According to r²SCAN, Ag2Cu3 [C2/m, monoclinic] (using the Pd2Cu3 cell parameters) has a nearest-neighbor distance averaged over all atoms of 2.564 Å and an average nearest-neighbor distance at the 12-coordinate Ag site of 2.646 Å.

According to PBEsol, Sc2Se3 (scandium(III) selenide) [Immm, orthorhombic] (under uniaxial strain of +1% in the [010] direction) has a strain energy of 0.994 meV/atom and an axial stress under uniaxial loading (tensile positive) of 1.447 GPa.

At the HSE06 level, anhydrous copper nitroprusside (FeCuC5N6O) (+2.4% equibiaxial strain in (001), other strain components zero) shows a net magnetic moment μ of 0.07 μ_B/atom.

According to HSEsol+SOC, PtSi (platinum silicide) [P4/nmm, tetragonal] has a wavenumber of the lowest-lying optical phonon at the Brillouin zone centre (negative if imaginary) of 113.2 cm^-1.

At the r²SCAN level, Pb4Zr3O10 [I4/mmm, tetragonal] shows a formation energy from the elements of -2.46 eV/atom.

According to PBEsol, LaPd4Zn [Cmmm, orthorhombic] (-4.5% equibiaxial strain in (100), other strain components zero) (remark: without LO-TO splitting) has an ω_max(Γ) of 318 cm^-1.

According to MACE-MPA-0 (machine-learned potential), W3Fe5 [P4/mmm, tetragonal] (pressurized to 1.5 GPa) has a volume per atom of 12.9 A^3/atom.

At the PBEsol level, K2BaSnI6 [R3, rhombohedral] (under uniaxial strain of -1.6% in the [11-20] direction) shows a wavenumber of the lowest-lying optical phonon at the Brillouin zone centre (negative if imaginary) of 24.78 cm^-1.

At the PET-MAD-S 1.6 (machine-learned potential) level, Sr2PdAg [R3m, rhombohedral] shows a wavenumber of the lowest-lying optical phonon at the Brillouin zone centre (negative if imaginary) of 66.93 cm^-1.

At the HSE06 level, Cr2Ir [Cmcm, orthorhombic] (+3.38% shear deformation between [100] and [010]) shows a computed band gap Eg of 0.00 eV.

According to r²SCAN, Ba2RhPd [R3m, rhombohedral] (remark: without LO-TO splitting) has an ω_max(Γ) of 207 cm^-1.

According to PET-OMAD-S (machine-learned potential), Mg2SnGeO6 [R3, rhombohedral] has a bulk modulus B of 158 GPa.

At the HSE06 level, Bi4O7 [P-1, triclinic] (ε_biax = -1.5% in the (100) plane) shows a computed direct band gap of 2.390 eV. Measurements on unstrained Bi4O7 (P-1) find a band gap of 1.89 eV (optical gap quoted from earlier work).

According to PBEsol, Ti2WRh3 [P4/mmm] has a DOS within ~0.2 eV of EF of 0.890 states/eV per atom, an arithmetic mean of the Voigt and Reuss shear moduli of 82.46 GPa, a VRH-averaged elastic modulus E of 222.3 GPa, an elastic stiffness c11 of 400.5 GPa, an elastic stiffness c12 of 134.6 GPa and an elastic stiffness c13 of 191.9 GPa.

At the r²SCAN level, rhombohedral lanthanum aluminate (ε_biax = +2.4% in the (10-10) plane) shows a c of 13.41 Å, a density ρ of 6.319 g/cm3, a nearest-neighbor distance averaged over all atoms of 2.037 Å, a shortest Al–X distance (X in the first shell) of 1.899 Å, a longest Al bond length in the first coordination shell of 1.944 Å and a strain perpendicular to the (10-10) plane of -1.458 %. In experiments on unstrained LaAlO3 (pseudocubic perovskite, R-3c), the density is 6.51 g/cm³ (single crystal, 298 K). In experiments on unstrained LaAlO3 (trigonal perovskite, R-3c), a = 5.365, c = 13.112 Å (single crystal).

At the MACE-MPA-0 (machine-learned potential) level, KAlSeTe [I2_12_12_1, orthorhombic] (under uniaxial strain of +2.4% in the [010] direction) shows a volume per atom of 33.4 A^3/atom.

According to AK13, InGaAl2N4 [R-3m] (at 10 GPa) has a computed band gap Eg of 3.26 eV.

At the BLYP level, LaPd2Ga3 [P6/mmm, hexagonal] shows a DOS within ~0.2 eV of EF of 0.449 states/eV per atom.

At the PBEsol level, La2Co4Ge3As [Amm2, orthorhombic] shows a volume per atom of 16.6 A^3/atom.

At the DD-RSH-CAM level, GaAl7N8 [Cmmm, orthorhombic] shows a computed band gap Eg of 5.65 eV.

According to r²SCAN, Mg2Cd3S3Se2 [R3m, rhombohedral] has a formation energy from the elements of -1.11 eV/atom.

According to HSE06, BeCd3S2Se2 [R3m, rhombohedral] has a computed band gap Eg of 1.83 eV.

At the HSE12 level, Ca3Ag2Zn [P2/m, monoclinic] shows a computed band gap Eg of 0.00 eV.

According to r²SCAN, LuZrTi2P2 [I4mm, tetragonal] (ε_biax = -0.75% in the (001) plane) (remark: without LO-TO splitting) has an ω_max(Γ) of 364 cm^-1.

At the r2SCAN+SOC level, Cu2InBSe4 [I-4] shows a formation energy from the elements of -0.34 eV/atom.

According to PBEsol, WMoPtNi [Pmmm, orthorhombic] has a DOS within ~0.2 eV of EF of 0.889 states/eV per atom, a mean Fermi speed of 3.427 10⁵ m/s, an arithmetic mean of the Voigt and Reuss shear moduli of 131.4 GPa, a VRH-averaged elastic modulus E of 342.8 GPa, a polarization-averaged intraband plasma energy of 5.763 eV and a direction-averaged ρλ of 7.780 10⁻¹⁶ Ω m².

At the HSE06 level, Sc2AsS [R-3m, rhombohedral] shows a computed band gap Eg of 0.00 eV.

According to PBEsol, Cd4S3O [Cm, monoclinic] has an arithmetic mean of the Voigt and Reuss shear moduli of 15.82 GPa, a VRH-averaged elastic modulus E of 43.91 GPa, a largest normal-mode wavenumber at the simulation cell's Brillouin-zone center of 388.1 cm^-1, a ΔE_mix vs. P63mc CdS and P63mc CdO of 48.19 meV/atom, a Voigt-Reuss-Hill Poisson ratio ν_VRH of 0.387 and a longitudinal wave velocity of the polycrystalline aggregate of 4.065 km s⁻¹.

According to PET-OMat-S (machine-learned potential), Nb2Co2GaBi [I-42d, tetragonal] has a volume per atom of 17.4 A^3/atom.

At the HSE06 level, Zn2Mg2SeTe3 [R3m, rhombohedral] (under uniaxial strain of -1% in the [11-20] direction) shows a wavenumber of the lowest-lying optical phonon at the Brillouin zone centre (negative if imaginary) of 31.94 cm^-1.

According to PBEsol, K2LiBi [Cmcm, orthorhombic] has a bulk modulus B of 14 GPa.

At the AM05 level, In6P2AsSb3 [P3m1, trigonal] shows a formation energy from the elements of -0.11 eV/atom.